First-principles data

With DFT-HSE06, we obtain for Ta$_3$MoGa$_2$C$_2$ (P3m1, No. 156) (remark: doubtful: it includes the strain energy of another functional's geometry) a formation energy of -0.52 eV atom⁻¹.
With DFT-r2SCAN, we obtain for Y substituting for La (8-fold site) in SrMg$_4$La$_5$ (P4/mmm, No. 123) (1 in every 20 substituted) a density of states within about 0.4 eV of the Fermi energy of 1.108 states/eV per atom.
Calculations on the (101) surface of PtAuSn4 (P4/mmm) (3.8 Å film) with PET-MAD-S 1.6 (machine-learned potential) yield a specific surface energy of 0.53 J/m².
With DFT-r2SCAN, we obtain for BaWFeP$_2$ (I$\bar{4}$m2, No. 119) a mean atomic volume of 20.1 A^3/atom.
Measurements on bulk CuAlSe2 (I-42d) find a band gap of 2.65 eV. With PBEsol+D3(BJ), we obtain for the (101) surface of CuAlSe2 (P42/m) (12.5 Å film) a calculated bandgap of 2.10 eV.
Calculations on SrGa$_5$ (P6/mmm, No. 191) with DFT-HSE06 yield a calculated bandgap of 0.00 eV.
With r²SCAN+SOC, we obtain for YSc$_2$Pd$_3$ (110) (P4/mmm, No. 123) (9.4 Å slab) a density of states within about 0.2 eV of the Fermi energy of 0.559 states/eV per atom.
Calculations on Cd substituting for Sc (site 2 of 3) in Y$_2$Sc$_3$AlN$_6$ (C2, No. 5) (1 in every 9 substituted) with DFT-r2SCAN yield an a-axis lattice constant of 5.664 Å, a b of 9.749 Å, a unit-cell parameter c of 5.675 Å, an average bond length at the dopant site (6 nearest neighbors) of 2.463 Å and a relative change in volume per atom of 1.331 %.